crystal & symmetry & method & result & observed \\
\hline
LaRbS₂ & No. 166 & HSE06 & theoretical least direct gap 3.74 eV & - \\
GeI$_{2}$ & #148 & r2SCAN+D4 & theoretical least direct gap 2.16 eV & GeI2 (P-3m1): band gap = 2.59 eV (optical measurement) \\
F$_{4}$Sn & #139 & HSE06 & theoretical least direct gap 5.62 eV; theoretical band gap with spin-orbit coupling 5.42 eV & - \\
AuS$_{2}$Sc & #194 & r2SCAN+rVV10 & theoretical least direct gap 1.30 eV & - \\